Calculated properties

rhombohedral graphite (C) (space group R-3m), +1% uniaxial strain along [11-20] by rev-vdW-DF2 => E_strained − E_unstrained 2.680 meV/atom, uniaxial stress σ (positive in tension) 9.936 GPa
NaSrTiNbO6 (space group F-43m) by DFT (r2SCAN) => mean atomic volume 12.1 Å³/atom
NiZn (space group Pm-3m), on the lattice of NiNb by DFT (LDA) => N(E) within ~0.2 eV of E_F 0.669 states/eV per atom, average Fermi velocity 4.450 10⁵ m/s, max. atomic spin moment m_s 0.000 Bohr magnetons
Co4PtCu (space group P-6) by DFT (LDA) => N(E) within ~0.2 eV of E_F 0.906 states/eV per atom, spin polarization ratio near the Fermi energy -65.37 %, arithmetic mean of the Voigt and Reuss shear moduli 97.16 GPa, isotropic Young's modulus in the Voigt–Reuss–Hill (VRH) scheme 258.8 GPa, single-crystal elastic constant C11 401.9 GPa, single-crystal elastic constant C12 219.6 GPa
NiAg2CuO4 (space group P2/m) by MS0 (remark: doubtful: it includes the strain energy of another functional's geometry) => ΔE_f -0.70 eV per atom
Tl5HF4 (space group C2/m), at the lattice parameters of Cs5HF4 by DFT (r2SCAN) => mean nearest-neighbour distance 2.416 angstrom, mean Tl-site bond distance (CN = 6) 3.038 angstrom
Hf3TiBi2As2 (space group P-3m1), P-3m1 order with 50% unlike pairs by r²SCAN+SOC (remark: doubtful: it includes the strain energy of another functional's geometry) => energy relative to the P3m1 ordering 0.013 meV/atom
ordered Hf0.5Ti0.5IrCoGa (space group P-4m2), at the lattice parameters of HfMnIr2Co2Ga2 by DFT-PBEsol => mean nearest-neighbour distance 2.577 angstrom, mean Ti-site bond distance (CN = 8) 2.558 angstrom
C4H12Cl2CoN20 (space group P4nc), at 8 GPa by hybrid DFT (HSE06) (remark: without LO-TO splitting) => top zone-centre optical mode 3641 1/cm
SrAl2SnO6 (space group P4/mmm) by AM05 => mean atomic volume 10.4 Å³/atom
C12H16NiO2S8 (space group P-1) by HSE06+D3(BJ) => mean atomic volume 12.0 Å³/atom [observed: volume 12.35 Å³/atom (150 K, diffraction)]
ordered Hf0.5Zr0.25Ti0.25Si (space group Pm) by MS2 (remark: doubtful: it includes the strain energy of another functional's geometry) => ΔE_f -0.75 eV per atom